## LaLuO$_{3}$ (Pnma, orthorhombic), Hf dopant on a Lu site (Hf$_{\mathrm{Lu}}$), 1 in 8
GGA-PBEsol results
remark: doubtful: two programs disagree under PBEsol
substitution energy: 1.60 eV

## MgY$_{3}$Pd$_{2}$CuAl$_{2}$ (Amm2, orthorhombic)
BLYP results
density of states within about 0.4 eV of the Fermi level: 0.644 states/eV per atom

## Mn4CoAl5 (P4/mmm), (110) surface, 3.9 Å film
r²SCAN results
surface energy: 1.76 J/m2

## InGa$_{6}$As$_{7}$ (I-4m2, tetragonal), neutral antisite In on the As sublattice (In$_{\mathrm{As}}$) (site 1 of 4), 28-atom cell, from the pure elements
HSE results
remark: doubtful: it includes the strain energy of another functional's geometry
defect formation energy: 2.90 eV

## MgScZr (P4/nmm, tetragonal), (1 0 0) face, 8.0 Å film
r²SCAN results
mean distance to the nearest neighbour: 3.072 Å
distance between the film's outermost nuclei: 6.546 Å
shortest distance between two atoms: 2.922 Å

## MgAs$_{2}$O$_{6}$ (P-31m, trigonal), (11-20) face, 4.8 Å film
HSEsol results
theoretical band gap: 3.92 eV

## TiSiC$_{2}$ (P-4m2, tetragonal), neutral C monovacancy (V$_{\mathrm{C}}$) (next to 2 Si and 2 Ti), 32-atom cell
SCAN+rVV10 results
remark: doubtful
net spin moment of the cell: 0.222 μB
largest spin moment on one atom: 0.057 μB

## La$_{3}$Cu$_{2}$Zn (P4/mmm, tetragonal)
HSE results
theoretical band gap: 0.00 eV

## zircon-type ScVO$_{4}$
M06-SX results
theoretical band gap: 4.88 eV
lab value: optical gap 3.49 eV (77 K, lowest band of the luminescence excitation spectrum)

## In$_{5}$AlP$_{5}$As (Pm, monoclinic)
r²SCAN results
lattice constant a: 7.182 Å
lattice constant b: 4.146 Å
lattice constant c: 10.16 Å

## HfNbInC (P-3m1)
HSE results
density of states within about 0.4 eV of the Fermi level: 0.253 states/eV per atom

## MgPt$_{5}$Pd$_{2}$ (I4/mmm, tetragonal)
SevenNet-0 (machine-learned potential) results
remark: without LO-TO splitting
top optical phonon: 229 cm-1

## NiCu5Al2 (Fddd), Zn substituting for Al, 1 in 8
r²SCAN results
density of states within about 0.4 eV of the Fermi level: 0.363 states/eV per atom

## TlHfS$_{2}$Cl (P2$_{1}$/m, monoclinic), (0 0 1) face, 8.4 Å film
r²SCAN results
surface energy: 0.11 J/m2

## Ca$_{2}$AuAg (Fm-3m, cubic), neutral Ag monovacancy (V$_{\mathrm{Ag}}$), 32-atom cell, from the pure elements
MACE-MPA-0 (machine-learned potential) results
defect formation energy: 0.56 eV

## NaB$_{6}$C (Amm2, orthorhombic)
PET-MAD-S 1.6 (machine-learned potential) results
volume: 8.0 Å³/atom

## Cu$_{3}$ZnTe$_{4}$ (P-43m, cubic), neutral antisite Cu on the Te sublattice (Cu$_{\mathrm{Te}}$), 32-atom cell
GGA-PBEsol results
density of states within about 0.4 eV of the Fermi level: 0.586 states/eV per atom

## Ta$_{2}$WSe$_{2}$Te$_{4}$ (P3m1, trigonal), neutral Ta monovacancy (V$_{\mathrm{Ta}}$) (site 2 of 2), 36-atom cell
OFR2 results
remark: doubtful: the cells may differ in a second way, such as a distortion that only some of them made, so their differences needn't come from the stated change
density of states within about 0.4 eV of the Fermi level: 0.440 states/eV per atom

## Sc$_{5}$PBiAs$_{3}$ (Imm2, orthorhombic)
PET-OMat-S (machine-learned potential) results
energy of formation: -1.21 eV/atom

## ordered GaP$_{0.75}$As$_{0.125}$Sb$_{0.125}$ (Amm2, orthorhombic), neutral antisite Ga on the P sublattice (Ga$_{\mathrm{P}}$) (site 3 of 3), 32-atom cell
HSE results
remark: doubtful
theoretical widest gap near the Fermi level: 0.269 eV

## CsHgBiF$_{6}$ (P312, trigonal), neutral F monovacancy (V$_{\mathrm{F}}$), 27-atom cell
LDA results
remark: doubtful: differences from other cells or methods may come from unequal k-meshes, smearings or other settings
largest spin moment on one atom: 0.534 μB

## Hf4ON4 (I4/m)
r²SCAN results
energy of formation: -2.26 eV/atom

## TaNb$_{2}$W$_{3}$ (P4/mmm, tetragonal), (1 0 1) face, 12.2 Å film
GGA-PBEsol results
work function: 3.91 eV

## ordered GaP$_{0.75}$As$_{0.25}$ (Pm, monoclinic), neutral As interstitial (As$_{\mathrm{i}}$), 32-atom cell
r²SCAN results
net spin moment of the cell: 1 μB
largest spin moment on one atom: 0.285 μB